DFT results

GGA-PBE run on HfVS4, sheet finished: magnetic moment = 0.17 μB per atom
SCAN run on CsCl-type HgMn finished: magnetic moment = 0.00 μB per atom
GGA-PBEsol run on MnFe2Ni5 (C222), +3% biaxial strain in the (001) plane finished: magnetic moment = 1.48 μB per atom
GGA-PBE run on tetragonal B2Fe5Si (I4/mcm, #140) finished: magnetic moment = 1.08 μB per atom; vs expt.: saturation moment per atom = 1.133 μB (tetragonal Cr5B3 type, ceramic, 5 K, SQUID magnetometry)
WC run on tetragonal AlInMnNi (P4/mmm, #123), (001)-plane biaxial strain: +2% finished: magnetic moment = 0.68 μB per atom
GGA-PBE run on tetragonal Al2CoPt (P4/mmm, #123) finished: magnetic moment = 0.19 μB per atom
GGA-PBE run on LaFe2Al10 (Cmcm) finished: magnetic moment = 0.00 μB per atom
r2SCAN meta-GGA run on Sc2MnO4 (P4/ncc) finished: magnetic moment = 0.54 μB per atom
GGA-PBE run on VO2 (I41/amd), at 3 GPa finished: magnetic moment = 0.33 μB per atom
optB86b-vdW+U run on tetragonal CdFe2O8Sb2Sr2 (I4/mmm, #139) finished: magnetic moment = 0.49 μB per atom
PBE+U run on monoclinic BiNiO6Sr3 (C2/c, #15) finished: magnetic moment = 0.09 μB per atom
WC run on hexagonal MnS (P6_3/mmc, #194), under an applied pressure of 6 GPa finished: magnetic moment = 0.00 μB per atom